DFT results

[PBEsol] ZrTi3Si2Ge2 (No. 25): energy of formation = -0.6 eV per atom
[PET-OMat-S (machine-learned potential)] W3SeO12 (No. 99), at 4 GPa: volume = 14 Å³ per atom
[PET-OMat-S (machine-learned potential)] TiNbCo4 (F-43m): shear modulus (Hill average) = 105.0 GPa, Young's modulus (Hill average) = 267.2 GPa, elastic constant C11 = 310.8 GPa, elastic constant C12 = 138.4 GPa, elastic constant C44 = 119.8 GPa
[LDA] Cs2YAsSe (No. 187), -1% biaxial strain in the (0001) plane: strain normal to the (0001) plane = 0.634 %
[PBE] orthorhombic Ni2Ge, -2% biaxial strain in the (100) plane: density of states within about 0.4 eV of the Fermi level = 0.452 states/eV per atom, energy relative to the unstrained cell = 7.373 meV/atom, mean in-plane stress, positive in tension = -4.924 GPa
[PET-OMat-S (machine-learned potential)] TiW3CN3 (No. 156): energy of formation = -0.5 eV per atom
[PBE+D3(BJ)] Au2WS4 (No. 111), -3% uniaxial strain along [110]: mean transverse strain = 1.121 %
[PBEsol] Ti2PtAu (P4/mmm): density = 12.93 g/cm³, mean distance to the nearest neighbour = 2.769 Å, lattice constant a = 2.831 Å, lattice constant c = 7.816 Å, mean distance from the Au site to its 14 nearest neighbours = 2.993 Å
[PBE] zinc-blende ZnS (No. 216): mean electronic relative permittivity = 5.926, long-wavelength refractive index (mean over directions) = 2.434, birefringence (extraordinary less ordinary index) = 0.000 [experiment: electronic permittivity 5.13, refractive index 2.35 (cubic, at 633 nm, bulk); ZnS (wurtzite, P63mc): size of the birefringence 0.004 (single crystal, at 1400 nm)]
[PBEsol] rutile ZnF2, +3% uniaxial strain along [001], other dimensions held: mean electron mass = 0.42 electron masses
[HSE06] spinel CdCr2S4 (Fd-3m), spins ferromagnetic: calculated band gap = 1.8 eV [experiment: CdCr2S4 (spinel, Fd-3m): optical gap 1.6 eV (300 K, approximate)]
[PBEsol] AuAgBr2 (No. 160) (remark: without LO-TO splitting): top optical phonon = 132 cm⁻¹
[PBE] MoS2, sheet, +1.5% biaxial strain in its plane: electron affinity = 4.5 eV
[revPBE+U] ordered Hf0.5Ti0.5S2 (No. 115): mean electron mass = 0.67 electron masses
[PBE] MnFePtPd (No. 47) (remark: not the ground state): volume = 14 Å³ per atom
[PET-OMat-S (machine-learned potential)] ordered Sn0.25Si0.75O2 (No. 65), +2% biaxial strain in the (001) plane: energy relative to the unstrained cell = 8.137 meV/atom, mean in-plane stress, positive in tension = 6.735 GPa
[PET-MAD-S 1.6 (machine-learned potential)] Cd5S3SeTe (Imm2), at 4 GPa: volume = 26 Å³ per atom
[PBE] HfTi2C3 (No. 12), +2% uniaxial strain along [100]: density of states within about 0.4 eV of the Fermi level = 0.165 states/eV per atom, energy relative to the unstrained cell = 5.096 meV/atom, uniaxial stress, positive in tension = 8.017 GPa
[PET-OMat-S (machine-learned potential)] Sr2TiMnO6 (No. 123), +1% uniaxial strain along [100] (remark: not the ground state): energy relative to the unstrained cell = 0.829 meV/atom, uniaxial stress, positive in tension = 2.192 GPa
[PBEsol] ordered W0.25Mo0.75 (No. 51): longest distance from W to its first shell of neighbours = 2.723 Å
[HSE06@PBE] Cs3La3Si2Br4 (No. 9): calculated band gap = 1.2 eV
[revPBE] Na2CuSbO4 (P-6m2): calculated band gap = 0.0 eV
[GFN1-xTB (tight binding)] SnGe3 (P-4m2), +2% biaxial strain in the (100) plane: energy relative to the unstrained cell = 7.231 meV/atom, mean in-plane stress, positive in tension = 2.134 GPa
[PBE] double perovskite Ca3WO6, -0.8% biaxial strain in the (001) plane: mean electron mass = 1.17 electron masses